Computed values

1. Li2C2 (Immm): r2SCAN average volume per atom 11.7 Å3/atom; vs lab value: volume = 11.99 Å³/atom (diffraction)
2. Cu2ZnGeSe2S2 (Pmn21, no. 31): r2SCAN average volume per atom 20.1 Å3/atom
3. As2Te2S (C2/m, no. 12): r2SCAN+rVV10 average volume per atom 27.0 Å3/atom
4. ZrTi2N (C2/m): r2SCAN average volume per atom 15.1 Å3/atom
5. ilmenite cadmium metastannate (R-3, no. 148): r2SCAN average volume per atom 13.0 Å3/atom
6. Rb6AlSb3 (P21/m): r2SCAN+rVV10 average volume per atom 39.7 Å3/atom; vs lab value: volume = 40.44 Å³/atom (diffraction)
7. Li6Mn2O7 (C2/c, no. 15): r2SCAN+U average volume per atom 8.4 Å3/atom
8. Ba8LaRh7F40 (P-1): r2SCAN average volume per atom 15.8 Å3/atom
9. GdCoGa2 (Cmmm, no. 65): r2SCAN average volume per atom 18.2 Å3/atom
10. cubic double perovskite barium magnesium tungstate: r2SCANh average volume per atom 13.3 Å3/atom; vs lab value: volume = 13.35 Å³/atom (diffraction)
11. TiFe15P64 (C2, no. 5): r2SCAN average volume per atom 14.3 Å3/atom
12. Mg2MnNb2O8 (C2/c, no. 15): r2SCAN+U average volume per atom 11.4 Å3/atom
13. Fe5Co4Ge (C2/m, no. 12): r2SCAN average volume per atom 11.5 Å3/atom
14. LaNiRuB2 (I-4m2, no. 119): r2SCAN average volume per atom 14.5 Å3/atom
15. DyMoB4 (Pbam): r2SCAN+rVV10 average volume per atom 10.5 Å3/atom
16. Ti2NbZn (I4/mmm, no. 139): r2SCAN average volume per atom 16.4 Å3/atom